crystal  symmetry  case  functional  result  measured
Cu2ClBr  No. 156  biaxially strained by +0.8% in the (0001) plane  PBE  lattice constant a 3.975 Å; lattice constant c 19.38 Å; density 4.555 g/cm³; mean distance to the nearest neighbour 2.399 Å; shortest distance from Cu to its first shell of neighbours 2.340 Å; longest distance from Cu to its first shell of neighbours 2.500 Å  -
P4S3Se3  Cm  -2.4% biaxial strain in the (001) plane  PBE+D3(BJ)  lattice constant a 12.49 Å; lattice constant b 3.397 Å; lattice constant c 9.023 Å; density 3.967 g/cm³; mean distance to the nearest neighbour 2.298 Å; shortest distance from Se to its first shell of neighbours 2.327 Å  -
Ta3VSe10  No. 38  under 1 GPa pressure  r²SCAN  lattice constant a 8.584 Å; lattice constant b 8.625 Å; lattice constant c 11.75 Å; density 5.280 g/cm³; mean distance to the nearest neighbour 2.357 Å; shortest distance from Se to its first shell of neighbours 2.267 Å  -
GaAlSb2  No. 8  -1.6% axial strain in the [001] direction  LDA  lattice constant a 16.07 Å; lattice constant b 4.315 Å; lattice constant c 10.10 Å; density 5.026 g/cm³; mean distance to the nearest neighbour 2.622 Å; shortest distance from Ga to its first shell of neighbours 2.610 Å  -
Ba5Cr5O14  C2/m  -  PBE+U  lattice constant a 10.08 Å; lattice constant b 5.800 Å; lattice constant c 12.07 Å; β of the conventional cell 90.20 °  -
BeZnS2  No. 156  -  PBE  lattice constant a 3.640 Å; lattice constant c 6.029 Å; density 3.325 g/cm³; mean distance to the nearest neighbour 2.176 Å; shortest distance from Zn to its first shell of neighbours 2.300 Å; longest distance from Zn to its first shell of neighbours 2.337 Å  -
InGaN2  No. 156  biaxially strained by +2.4% in the (0001) plane  PBEsol  lattice constant a 3.435 Å; lattice constant c 10.84 Å; density 6.374 g/cm³; mean distance to the nearest neighbour 2.024 Å; shortest distance from Ga to its first shell of neighbours 1.932 Å; longest distance from Ga to its first shell of neighbours 2.059 Å  -
ScBiFe2O6  No. 146  biaxially strained by +4.5% in the (0001) plane  PBEsol  lattice constant a 5.520 Å  -
Co2Ni3Cu3  No. 99  -  PBEsol  lattice constant a 2.471 Å; lattice constant c 14.04 Å; density 9.382 g/cm³; mean distance to the nearest neighbour 2.442 Å; shortest distance from Ni to its first shell of neighbours 2.433 Å; longest distance from Ni to its first shell of neighbours 2.493 Å  -
ScGe2SbTe5  No. 156  -1% axial strain in the [1-100] direction  rev-vdW-DF2  lattice constant a 4.185 Å; lattice constant c 17.12 Å; density 6.037 g/cm³; mean distance to the nearest neighbour 2.919 Å; shortest distance from Sc to its first shell of neighbours 2.880 Å; longest distance from Sc to its first shell of neighbours 3.016 Å  -
TiNb5C3N3  No. 8  biaxially strained by -1.6% in the (010) plane  PBE  lattice constant a 13.43 Å; lattice constant b 3.166 Å; lattice constant c 6.191 Å; density 7.654 g/cm³; mean distance to the nearest neighbour 2.155 Å; shortest distance from Nb to its first shell of neighbours 2.111 Å  -
La2LuAlO6  No. 123  -  r²SCAN  lattice constant a 4.074 Å; lattice constant c 7.849 Å; density 7.340 g/cm³; mean distance to the nearest neighbour 2.102 Å  -
rock-salt LaSe  Fm-3m  -  PBE  lattice constant a 6.104 Å; density 6.362 g/cm³; mean distance to the nearest neighbour 3.052 Å; shortest distance from La to its first shell of neighbours 3.052 Å; longest distance from La to its first shell of neighbours 3.052 Å  a = 6.044 Å (diffraction)
zirconium tribromide  No. 193  biaxially strained by +0.8% in the (11-20) plane  r2SCAN+D3(BJ)  lattice constant a 6.803 Å; lattice constant c 6.253 Å; density 4.410 g/cm³; mean distance to the nearest neighbour 2.698 Å; shortest distance from Zr to its first shell of neighbours 2.697 Å; longest distance from Zr to its first shell of neighbours 2.699 Å  unstrained ZrBr3 (P63/mcm): a = 6.728, c = 6.299 Å (single crystal, X-ray diffraction); unstrained ZrBr3 (hexagonal, P63/mcm): density 4.52 g/cm³
wurtzite magnesium telluride  No. 186  biaxially strained by +1% in the (0001) plane  PBE  lattice constant a 4.653 Å; lattice constant c 7.437 Å; density 3.618 g/cm³; mean distance to the nearest neighbour 2.825 Å; shortest distance from Mg to its first shell of neighbours 2.825 Å; longest distance from Mg to its first shell of neighbours 2.831 Å  unstrained MgTe (wurtzite, P63mc): a = 4.52, c = 7.33 Å, density 3.85 g/cm³
V2TaMoS8  No. 187  biaxially strained by +2.25% in the (0001) plane  PBE+D3(BJ)  lattice constant a 3.262 Å; lattice constant c 23.43 Å; density 4.888 g/cm³; mean distance to the nearest neighbour 2.412 Å; shortest distance from S to its first shell of neighbours 2.380 Å; longest distance from S to its first shell of neighbours 2.459 Å  -
CdZn3O4  No. 38  -  PBEsol  lattice constant a 3.305 Å; lattice constant b 7.863 Å; lattice constant c 8.285 Å; density 5.747 g/cm³; mean distance to the nearest neighbour 1.983 Å  -
Ba2SnTiO6  No. 123  under 16 GPa pressure  PBE  lattice constant a 3.998 Å; lattice constant c 7.964 Å; density 7.008 g/cm³; mean distance to the nearest neighbour 2.132 Å; shortest distance from O to its first shell of neighbours 1.920 Å; longest distance from O to its first shell of neighbours 2.062 Å  -
Si3Ge2Sn  No. 156  -  PBEsol  lattice constant a 4.032 Å; lattice constant c 9.899 Å; density 4.150 g/cm³; mean distance to the nearest neighbour 2.428 Å; shortest distance from Si to its first shell of neighbours 2.396 Å; longest distance from Si to its first shell of neighbours 2.596 Å  -
CuBiO3  No. 167  under 6 GPa pressure  PBEsol  lattice constant a 5.490 Å; lattice constant c 14.26 Å; density 8.579 g/cm³; mean distance to the nearest neighbour 1.932 Å  -
diamond-cubic Si  Fd-3m  at 1.5 GPa  LDA  lattice constant a 5.373 Å; density 2.405 g/cm³; mean distance to the nearest neighbour 2.327 Å; mean distance from the Si site to its 4 nearest neighbours 2.327 Å  Si (Fd-3m) at ambient pressure: density 2.33 g/cm³ (bulk); Si (cubic (FCC lattice), Fd-3m) at ambient pressure: a = 5.431 Å
Rb4MoS4  No. 215  -  PBEsol  lattice constant a 6.598 Å; density 3.272 g/cm³; mean distance to the nearest neighbour 2.750 Å  -
Hf2ZrTi3N6  No. 8  biaxially strained by +2% in the (001) plane  PBEsol  lattice constant a 13.78 Å; lattice constant b 3.166 Å; lattice constant c 6.127 Å; density 8.651 g/cm³; mean distance to the nearest neighbour 2.147 Å; shortest distance from Ti to its first shell of neighbours 2.070 Å  -
TaNbP2  C2  -  PBE  lattice constant a 4.723 Å; lattice constant b 11.43 Å; lattice constant c 7.465 Å; density 8.749 g/cm³; mean distance to the nearest neighbour 2.538 Å; β of the conventional cell 108.4 °  -
Ge2SiN4  No. 11  biaxially strained by +0.8% in the (001) plane  LDA  lattice constant a 7.897 Å; lattice constant b 3.029 Å; lattice constant c 7.844 Å; density 4.684 g/cm³; mean distance to the nearest neighbour 1.773 Å; shortest distance from Ge to its first shell of neighbours 1.820 Å  -
NaTlZn2Cl6  No. 25  under 5 GPa pressure  PBEsol  lattice constant a 4.696 Å; lattice constant b 9.384 Å; lattice constant c 4.711 Å; density 4.566 g/cm³; mean distance to the nearest neighbour 2.497 Å; mean distance from the Cl site to its 2 nearest neighbours 2.351 Å  -
TiTaNi2Si4  No. 10  -  PBE  lattice constant a 4.505 Å; lattice constant b 3.459 Å; lattice constant c 7.059 Å; density 6.922 g/cm³; mean distance to the nearest neighbour 2.440 Å; β of the conventional cell 90.24 °  -
GeSi2O6  No. 5  -3% axial strain in the [100] direction  PBE  lattice constant a 8.538 Å; lattice constant b 5.024 Å; lattice constant c 5.623 Å; density 3.096 g/cm³; mean distance to the nearest neighbour 1.655 Å; shortest distance from O to its first shell of neighbours 1.638 Å  -
Cu3TaSe4  P-43m  -  PBEsol  lattice constant a 5.602 Å; density 6.495 g/cm³; mean distance to the nearest neighbour 2.434 Å  a = 5.66 Å (powder, X-ray diffraction)
Hf2ZrS6  No. 164  -  r2SCAN+D3(BJ)  lattice constant a 3.636 Å; lattice constant c 17.56 Å; density 5.289 g/cm³; mean distance to the nearest neighbour 2.544 Å  -
Na4BrCl3  No. 221  -  PBEsol  lattice constant a 5.683 Å; density 2.517 g/cm³; mean distance to the nearest neighbour 2.841 Å; shortest distance from Br to its first shell of neighbours 2.841 Å; longest distance from Br to its first shell of neighbours 2.841 Å  -
Sc3InN4  Cmmm  -1.2% biaxial strain in the (001) plane  PBEsol  lattice constant a 6.270 Å; lattice constant b 8.958 Å; lattice constant c 3.219 Å; density 5.615 g/cm³; mean distance to the nearest neighbour 2.214 Å; shortest distance from N to its first shell of neighbours 2.177 Å  -